{"compound": "potassium aluminum gallium selenide (K2AlGaSe4)", "space_group": "C2, No. 5", "system": "C2-ordered, unlike-pair fraction 33%", "method": "r²SCAN", "volume [Å³/atom]": 30.2}
{"compound": "TaTiNb16", "space_group": "C2/m", "method": "r²SCAN", "density of states within about 0.4 eV of the Fermi level [states/eV per atom]": 1.397}
{"compound": "Ba-Zn-Ag-Sn compound Ba2ZnAg3Sn4", "space_group": "P-4m2, No. 115", "method": "LAK", "remark": "doubtful: it includes the strain energy of another functional's geometry", "formation energy [eV/atom]": -0.28}
{"compound": "TiRuRhAl", "space_group": "F-43m", "system": "-1.2% biaxial strain in the (110) plane", "method": "MS0", "calculated smallest direct gap [eV]": 0.250}
{"compound": "Nb-W-Co-Al compound Nb4W2CoAl", "space_group": "R-3m, No. 166", "method": "PBEsol+DMFT", "largest lasting moment of a d shell in the paramagnet [μB]": 0.849, "largest instantaneous moment of a d shell [μB]": 1.739, "mass enhancement of the quasiparticles": 1.892}
{"compound": "tantalum gold mercury carbide (Ta4AuHgC2)", "space_group": "P-6m2, No. 187", "method": "MS-B86bl", "volume [Å³/atom]": 15.0}
{"compound": "Cd3Sn3Se4Te2", "space_group": "C2/m, No. 12", "method": "r²SCAN", "density of states within about 0.4 eV of the Fermi level [states/eV per atom]": 0.161}
{"compound": "Al2NP", "space_group": "Pmn2_1, No. 31", "method": "HSE", "remark": "doubtful", "mean electron effective mass [m_e]": 0.29}
{"compound": "Zn2Pb2SSe3", "space_group": "P3m1", "method": "GLLB-SC", "calculated smallest direct gap [eV]": 2.487}
{"compound": "CdInAsTe", "space_group": "R3m, No. 160", "method": "DFT-LDA", "calculated band gap [eV]": 0.00}
{"compound": "Sc-Ir-Cu compound Sc2IrCu", "space_group": "Fm-3m, No. 225", "method": "HISS", "calculated band gap [eV]": 0.00}
{"compound": "chromium magnesium gold nitride (CrMg2AuN)", "space_group": "P4/mmm, No. 123", "method": "PBEsol+DMFT", "remark": "not the ground state", "calculated band gap [eV]": 0.00}
{"compound": "Nb3SnS5Se3", "space_group": "P3m1", "system": "at 1.5 GPa", "method": "TASK", "calculated band gap [eV]": 0.00}
{"compound": "Ag2CO3", "space_group": "P21/m", "system": "-1.5% uniaxial strain along [100]", "method": "GGA-PBEsol", "energy relative to the unstrained cell [meV/atom]": 0.525, "uniaxial stress, positive in tension [GPa]": -0.655}
{"compound": "ordered GaTe0.5Se0.5", "space_group": "P3m1, No. 156", "method": "SevenNet-0+D3(BJ) (machine-learned potential)", "shear modulus (Hill average) [GPa]": 11.66, "Young's modulus (Hill average) [GPa]": 30.77, "elastic constant C11 [GPa]": 57.21, "elastic constant C12 [GPa]": 26.38, "elastic constant C13 [GPa]": 13.50, "elastic constant C33 [GPa]": 41.82}
{"compound": "Y2GeBr2", "space_group": "P-3m1, No. 164", "method": "MS0", "remark": "doubtful: it includes the strain energy of another functional's geometry", "formation energy [eV/atom]": -1.64}
{"compound": "Y-Au-Hg compound Y4AuHg", "space_group": "P4/mmm, No. 123", "system": "lattice parameters set to Y4AuZn values", "method": "r²SCAN", "elastic constant C33 [GPa]": 77.28, "elastic constant C44 [GPa]": 37.94, "Poisson's ratio (Hill average)": 0.321, "longitudinal speed of sound in a polycrystal [km/s]": 3.581, "transverse speed of sound in a polycrystal [km/s]": 1.840, "elastic Debye temperature [K]": 204.8}
{"compound": "yttrium indium tantalum oxide (YInTa2O8)", "space_group": "P2, No. 3", "method": "SevenNet-0 (machine-learned potential)", "formation energy [eV/atom]": -2.84}
{"compound": "Sc2HfO", "space_group": "P63/mmc", "method": "WC", "density of states within about 0.2 eV of the Fermi level [states/eV per atom]": 0.835}
{"compound": "HgCd2SSe2", "space_group": "Imm2, No. 44", "method": "GGA-PBEsol", "shear modulus (Hill average) [GPa]": 15.35, "Young's modulus (Hill average) [GPa]": 42.11, "Poisson's ratio (Hill average)": 0.371, "longitudinal speed of sound in a polycrystal [km/s]": 3.460, "transverse speed of sound in a polycrystal [km/s]": 1.565, "elastic Debye temperature [K]": 174.8}
{"compound": "In2Al3AsBi4", "space_group": "R3m, No. 160", "system": "lattice parameters set to In2Al3AsSb4 values", "method": "r²SCAN", "shear modulus (Hill average) [GPa]": 23.35, "Young's modulus (Hill average) [GPa]": 62.16, "elastic constant C11 [GPa]": 97.36, "elastic constant C12 [GPa]": 46.76, "elastic constant C13 [GPa]": 39.18, "elastic constant C33 [GPa]": 106.4}
{"compound": "Co-Al-Cu compound Co5AlCu", "space_group": "I4mm, No. 107", "method": "GGA-PBEsol", "net magnetic moment [μB/atom]": 0.92}
{"compound": "manganese tin selenide (Mn2SnSe4)", "space_group": "I-42m, No. 121", "system": "lattice parameters set to Mn2GeSe4 values", "method": "HSE", "net magnetic moment [μB/atom]": 0.00}
{"compound": "platinum telluride (Pt3Te4)", "space_group": "R-3m, No. 166", "system": "lattice parameters set to Pb3Te4 values", "observed": "unstrained Pt3Te4 (trigonal layered mitrofanovite, R-3m): band gap = 0 eV (metallic, no gap)", "method": "rev-vdW-DF2", "calculated band gap [eV]": 0.00}
{"compound": "V-Zn-Ga compound VZnGa2", "space_group": "I-4m2, No. 119", "system": "uniaxial strain ε = +2.4% along [001]", "method": "r²SCAN", "mean transverse strain [%]": -0.355}
{"compound": "BaCaGeS4", "space_group": "P21/m", "system": "-1% uniaxial strain along [100]", "method": "GGA-PBEsol", "volume [Å³/atom]": 24.6}
{"compound": "rubidium molybdenum sulfide (Rb4MoS4)", "space_group": "P-43m, No. 215", "method": "GGA-PBEsol", "remark": "doubtful: the gap is so narrow that the bands may be inverted", "mean electron effective mass [m_e]": 0.92}
{"compound": "tin niobium oxide (Sn2Nb2O7)", "space_group": "C2/m, No. 12", "method": "GGA-PBEsol", "formation energy [eV/atom]": -2.17}
{"compound": "Mg6PbO8", "space_group": "Fm-3m", "method": "DFT-LDA", "formation energy [eV/atom]": -2.57}
{"compound": "MgCd3Se2Te2", "space_group": "P3m1, No. 156", "method": "PET-OMat-S (machine-learned potential)", "volume [Å³/atom]": 32.6}
{"compound": "BaTeBr", "space_group": "Immm", "method": "MS1", "remark": "doubtful", "hole mass (harmonic mean over directions) [m_e]": 1.063}
{"compound": "C2H6ISb", "space_group": "Pbca, No. 61", "method": "LMBJ", "calculated band gap [eV]": 3.18}